| compound | space group | case | experimental value | method | remark | result |
|---|---|---|---|---|---|---|
| trigonal NbSe₂Te₂W | P3m1 | neutral W_Nb defect, 24-atom simulation cell, with respect to the elemental phases | - | optB88-vdW | doubtful: it includes the strain energy of another functional's geometry | formation energy 0.90 eV |
| tetragonal Pb₃SeSn₂Te₄ | I4mm | - | - | PET-OMAD-S (machine-learned potential) | - | enthalpy of formation -0.36 eV per atom |
| (112̄0) rhombohedral CdO₂Zn surface | R3m | d_slab = 5.0 Å | - | PBEsol | - | γ_surf 0.83 J m-2 |
| β-AgLi | Pm3̄m | - | - | LAK | - | computed E_gap 0.00 eV |
| trigonal N₃NbTaV | P3m1 | - | - | PBE | - | lattice constant a 2.901 Å; c-axis length 8.431 Å |
| hexagonal C₂NbTa | P6̄m2 | - | - | PBEsol | - | bulk elastic modulus 299 GPa |
| LiZnP | F-43m | - | volume 16.08 Å³/atom (diffraction) | PBEsol | - | volume 15.3 A^3/atom |
| (112̄0) wurtzite cadmium sulfide surface | - | d_slab = 6.2 Å | - | PBE | doubtful: it includes the strain energy of another functional's geometry | γ_surf 0.43 J m-2 |
| (112̄0) rhombohedral Ge₂SiSn surface | R3m | H-terminated 8.2 Å slab | - | PBE+D3 | doubtful: it includes the strain energy of another functional's geometry | surface formation energy with respect to the bulk and H₂ molecules 0.325 J m-2 |
| hexagonal C₃NbTa₂ | P6̄2m | - | - | PBEsol | - | enthalpy of formation -0.16 eV per atom |
| (010) monoclinic CSi₄ surface | C2/m | d_slab = 3.5 Å | - | PBE | - | vacuum work function 4.45 eV |
| CdZn3SeS2Te | Pmm2 | - | - | PBE | - | computed E_gap 0.81 eV |
| (001) bcc molybdenum surface | - | d_slab = 7.8 Å | - | r2SCAN | - | mean distance to the closest neighbouring atom 2.652 Å; slab thickness d between the centres of the outermost atoms 5.998 Å; minimum distance between any two atoms 2.628 Å |
| (100) tetragonal GeO₄Si surface | P4̄2₁m | d_slab = 8.7 Å | - | LDA | - | computed smallest valence-to-conduction band gap at the same k-point 2.671 eV |
| (010) monoclinic AgAu₃ surface | C2/m | d_slab = 7.2 Å | - | PBEsol | - | γ_surf 1.23 J m-2 |
| monoclinic HfO2 | P21/c | neutral O interstitial, 24-atom cell, Hf-rich | - | PBE | - | formation energy 6.97 eV |
| (010) orthorhombic OP₂Si₂ surface | Cmc2₁ | d_slab = 9.5 Å | - | SevenNet-0 (machine-learned potential) | - | γ_surf 0.51 J m-2 |
| trigonal Ge₂SbScTe₅ | P3m1 | neutral Ge_Te defect (next to 6 Ge), 36-atom simulation cell, with respect to the elemental phases | - | rev-vdW-DF2 | - | formation energy 1.62 eV |
| (110) chalcopyrite copper indium sulfide surface | I4̄2d | d_slab = 5.8 Å | CuInS2 (chalcopyrite, I-42d): electron affinity 4.04 eV | PBEsol | - | electron affinity (EA) 4.34 eV |
| (100) monoclinic Li₄Mg surface | C2/m | d_slab = 13.7 Å | - | PBE | - | vacuum work function 3.10 eV |
| (010) orthorhombic MnNiP surface | Pnma | d_slab = 6.9 Å | - | PBE | - | density of electronic states g(E) within roughly 0.2 eV on either side of the Fermi level 0.802 states/eV per atom; spin polarisation near the Fermi level -19.46 %; largest single-site spin moment (m_max) 3.325 μ_B |
| MoSeTe | P-3m1 | sheet, 2 layers | - | rVV10 | - | electron affinity (EA) 4.54 eV |
| rhombohedral In₂N₅Sc₂Y | R3̄m | neutral Cuᵢ defect, 30-atom simulation cell, with respect to the elemental phases | - | LDA | doubtful: it includes the strain energy of another functional's geometry | formation energy 4.18 eV |
| rhombohedral CGeSiSn | R3m | Ga_Si defect, on 1 of 7 sublattice sites | - | PBEsol | - | density of electronic states g(E) within roughly 0.4 eV on either side of the Fermi level 0.111 states/eV per atom |
| rhombohedral HgMgS₆Si₂ | R3 | - | - | r2SCAN+D3(BJ) | - | computed E_gap 1.75 eV |
| wurtzite magnesium telluride | - | - | band gap 3.49 eV (β, wurtzite, direct) | HSE06@PBE | - | computed smallest valence-to-conduction band gap at the same k-point 3.239 eV |
| NiCu4 | C2/m | - | - | MEAM (force field) | - | softest optical mode frequency at q = 0 (negative if unstable) 128.7 cm-1 |
| rhombohedral CoRh | R3̄m | - | - | PBE | - | net spin moment 1.21 μB/atom |
| orthorhombic tungsten ditelluride | - | two-dimensional crystal, 2L | - | PBE+D3(BJ) | - | cleaving energy 0.59 J m-2 |
| (100) orthorhombic B₂ScTa surface | Pmn2₁ | d_slab = 9.4 Å | - | PBEsol | - | density of electronic states g(E) within roughly 0.2 eV on either side of the Fermi level 0.546 states/eV per atom |
| Si | C2/m | Bi substituting for Si (site 2 of 4), 1 in 32 | - | r2SCAN | - | lattice constant a 13.91 Å; unit-cell edge length b 3.925 Å; c-axis length 6.331 Å; average bond length at the dopant site (4 nearest neighbors) 2.686 Å; relative change in mean atomic volume 2.480 % |
| A15 IrNb₃ | - | neutral Va_Ir defect, 32 atoms per supercell | - | r2SCAN | - | mean radial shift ⟨Δr⟩ of the defect's first neighbours (negative if inward) 0.015 Å; maximum host-atom displacement 0.015 Å |